First-principles data

* ordered Ga0.8In0.2N (R-3m), biaxial ε_∥ = -1%, (0001) plane: PET-OMat-S (machine-learned potential) elastic strain energy 3.074 meV/atom, average in-plane stress (tensile positive) -4.840 GPa
* Ti3Na2Cl8 (R3m): r2SCAN E_f -1.83 eV per atom
* Sn3S5Se (P3m1), biaxial ε_∥ = -0.75%, (0001) plane: PBEsol average electron effective mass 0.35 m₀
* BiAs (R3m): PW91 (remark: without LO-TO splitting) highest phonon wavenumber at q = 0 (without LO–TO splitting) 153 cm-1
* Pb3Y2Cd3 (P-6m2): PW91 electronic density of states near the Fermi level (within about 0.2 eV) 0.536 states/eV per atom
* Hf3CN2 (Fmmm): vdW-DF-cx calculated VBM–CBM gap 0.00 eV
* ordered Mg0.25Zn0.75S0.5Se0.5 (Pm), [001], [100] shear strain component = +2.4%: PBE average nearest-neighbor distance 2.412 Å, shortest Mg–neighbor distance in the first coordination shell 2.442 Å, maximum distance from Mg to its first-shell neighbors 2.537 Å
* ordered W0.5Mo0.5S0.25Te1.75 (Pm), uniaxially strained by -2% along [100]: rev-vdW-DF2 cell volume per atom 24.3 Å³ per atom
* ordered Sn1.5Ge0.5C (P6_3mc), biaxial ε_∥ = -1.5%, (0001) plane: optB88-vdW electronic density of states near the Fermi level (within about 0.4 eV) 0.231 states/eV per atom
* CuSe2O5 (C2/c), biaxial ε_∥ = -1.5%, (010) plane: rev-vdW-DF2 (remark: not the ground state) cell volume per atom 13.6 Å³ per atom [lab value: unstrained CuSe2O5 (C2/c): volume = 13.97 Å³/atom (292 K, diffraction)]
* ordered In0.5Ga1.5O3 (R3), ε = +2.4% along [0001], all other strain components zero: GFN1-xTB (tight binding) stress along the uniaxial loading direction (positive for tension) 3.924 GPa
* TiSSe, isolated sheet: vdW-DF-C09 (remark: doubtful) IP 6.36 eV
* Cd2AsCl (R-3m): LDA calculated VBM–CBM gap 0.00 eV
* Nb2CGe MAX phase (P63/mmc): r2SCAN electronic density of states near the Fermi level (within about 0.2 eV) 0.331 states/eV per atom
* Cu (Fm-3m), ε = +1.6% along [110], all other strain components zero: PET-OMat-S (machine-learned potential) elastic strain energy 2.043 meV/atom, stress along the uniaxial loading direction (positive for tension) 3.348 GPa
* CdLa4OS6 (P6_3mc): r2SCAN E_f -2.43 eV per atom
* ScSbO4 (Cmmm): PBE cell volume per atom 12.3 Å³ per atom
* ordered AlP0.5As0.5 (R3m), uniaxially strained by -3% along [0001]: PBEsol frequency of the lowest Γ-point optical mode (negative values denote imaginary frequencies) 80.17 cm-1, average electronic part of the relative permittivity 8.886
* 2H-CuAlO2 (P63/mmc), -2.4% biaxial strain in the (0001) plane: PBE cell volume per atom 9.8 Å³ per atom [lab value: unstrained CuAlO2 (P63/mmc): volume = 9.99 Å³/atom (diffraction)]
* MoW2N3 (P-6m2), biaxial ε_∥ = +1%, (0001) plane: PET-MAD-S 1.6 (machine-learned potential) elastic strain energy 3.234 meV/atom, average in-plane stress (tensile positive) 4.955 GPa
* Na4AgCl5 (Immm), biaxial ε_∥ = -3%, (001) plane: PBEsol lattice parameter a 3.832 Å, b 5.394 Å, c-axis length 20.13 Å, crystal density 3.010 g/cc, average nearest-neighbor distance 2.697 Å, shortest Cl–neighbor distance in the first coordination shell 2.697 Å
* HfGe2Si3N8 (C2), biaxial ε_∥ = -2%, (001) plane: r2SCAN elastic strain energy 12.14 meV/atom, average in-plane stress (tensile positive) -8.833 GPa
* K3BiNb2O9 (P4mm), +1.2% biaxial strain in the (001) plane: PBE lattice parameter a 4.150 Å, c-axis length 12.31 Å, crystal density 5.139 g/cc, average nearest-neighbor distance 2.198 Å, shortest Nb–neighbor distance in the first coordination shell 1.938 Å, maximum distance from Nb to its first-shell neighbors 2.075 Å
* GaAl2Sb3 (Imm2), +2.25% uniaxial strain along [010]: PBEsol (remark: without LO-TO splitting) highest phonon wavenumber at q = 0 (without LO–TO splitting) 309 cm-1